Calculated properties

Hf2ZrSiO8 (I-4m2), on the lattice of Hf2TiSiO8 by DFT-PBE => hole eff. mass (directional harmonic avg.) 4.059 m_e
MgCuClBr3, freestanding sheet by BLYP (remark: doubtful) => work function Φ 6.17 eV
1T-platinum ditelluride by PBE+D3(BJ) (remark: doubtful) => average Fermi velocity 5.660 10⁵ m/s
CdMnTe2 (R3m), -1.5% uniaxial strain along [11-20] by DFT-PBE (remark: not the ground state) => V/N 33.9 Å^3/atom
TiMoCN (R3m) by PET-MAD-S 1.6 (machine-learned potential) => formation energy per atom -0.89 eV atom⁻¹
Pt3Zn3Sn2 (Pmm2) by DFT-PBE => V/N 18.1 Å^3/atom
ZrVSe4 (Pc) by DFT-HSE06 => net magnetic moment μ 0.17 Bohr magnetons per atom
Cd3Ni3B4O12 (R3) by PBE+U => largest atomic spin magnetic moment 1.810 μB
chalcopyrite NaPN2 (I-42d) by DFT-PBEsol => lattice parameter a 4.967 angstrom, c lattice constant 7.011 angstrom, density 3.148 g cm⁻³, mean nearest-neighbour distance 1.833 angstrom, min. P–1NN distance 1.644 angstrom, maximum distance from P to its first-shell neighbors 1.644 angstrom; vs lab value: a = 4.972, c = 6.976 Å (quoted from Landskron et al.)
YSc (P-6m2), (0001) biaxial strain, ε = +1.2% by DFT-PBE (remark: without LO-TO splitting) => highest optical phonon frequency at Γ 190 cm⁻¹
Er2Nd5Mn8Si10 (Cmmm) by DFT-PBE => lattice parameter a 6.856 angstrom, cell length b 31.69 angstrom, c lattice constant 4.165 angstrom
Cd3SeTe2 (Imm2), +1.5% biaxial strain in the (001) plane by bond-order (force field) => strain energy 2.380 meV per atom, mean in-plane stress σ_∥ (positive = tensile) 0.796 GPa
GeSi3 (R3m) by GFN1-xTB (tight binding) => frequency of the lowest Γ-point optical mode (negative values denote imaginary frequencies) 79.60 cm⁻¹
FePtNi2 (R-3m) by SevenNet-0 (machine-learned potential) => B_0 236 GPa
Hf2ZrS2Se4, freestanding sheet, uniaxially strained in-plane by +0.75%, normal to a shortest lattice vector by DFT-PBEsol => electron affinity χ 5.09 eV
LiCa2BiTi4O12 (I4/mmm), P = 4 GPa by B3LYP => computed band-gap energy 3.86 eV
Mg2CdZn2O5 (R3m), ordered, space group R3m, 30% unlike pairs by PBEsol+D3 (remark: doubtful: it includes the strain energy of another functional's geometry) => formation energy per atom -1.89 eV atom⁻¹
Al2PAs (R3m), (0001) biaxial strain, ε = +1.2% by PBE0 => computed band-gap energy 2.84 eV
α-TiNBr (Pmmn) by WC (remark: doubtful) => electron band mass 0.27 m_e
AgSi3 (P-6m2) by DFT-PBE => frequency of the lowest Γ-point optical mode (negative values denote imaginary frequencies) -80.37 cm⁻¹
Pr3FeNi7Al (P6_3/mmc) by DFT-PBE => lattice parameter a 5.192 angstrom, c lattice constant 16.34 angstrom
Li2PbNP (P4/mmm) by DFT-r2SCAN => average DOS within approximately ±0.2 eV of the Fermi level 0.482 states/eV per atom
W2Mo2S5Te3 (Cm), (010) biaxial strain, ε = -1.5% by PBE+D3(BJ) => lattice parameter a 15.62 angstrom, cell length b 3.298 angstrom, c lattice constant 11.07 angstrom, density 7.529 g cm⁻³, mean nearest-neighbour distance 2.466 angstrom, min. Mo–1NN distance 2.390 angstrom
tetragonal strontium magnesium tungstate by DFT-PBE => lattice parameter a 5.627 angstrom, c lattice constant 8.052 angstrom, density 6.245 g cm⁻³, mean nearest-neighbour distance 2.092 angstrom, min. O–1NN distance 1.939 angstrom, maximum distance from O to its first-shell neighbors 2.086 angstrom; vs lab value: a = 5.588 Å (tetragonal perovskite, 298 K)